Crystal & Space group & System & Method & Calculated smallest direct gap [eV] & experimental value \\
\hline
Ba2HfO4 & I4/mmm & - & WC & 3.555 & - \\
LiIrGe2O6 & R3 & - & AM05 & 0.493 & - \\
α-cristobalite germanium dioxide & - & (100) in-plane biaxial strain of +1.6% & PBEsol & 3.386 & unstrained GeO2 (rutile, P42/mnm): band gap = 4.68 eV \\
CsRbNaAs & P63mc & at 1 GPa & DD-r²SCANH & 1.330 & - \\
BaMgS2 & Pmmn & - & HSE06 & 3.253 & - \\
N & Cmcm & at 4.5 GPa & GW (G0W0@HSE06) & 12.58 & N2 (Pa-3): optical gap = 8.5 eV (film, 6 K, VUV absorption) \\
CdI2-type hafnium disulfide & - & +2% uniaxial strain parallel to [0001] & rev-vdW-DF2 & 1.838 & - \\
ZrSn2Se6 & P-31c & - & HSE06+D3(BJ) & 1.074 & - \\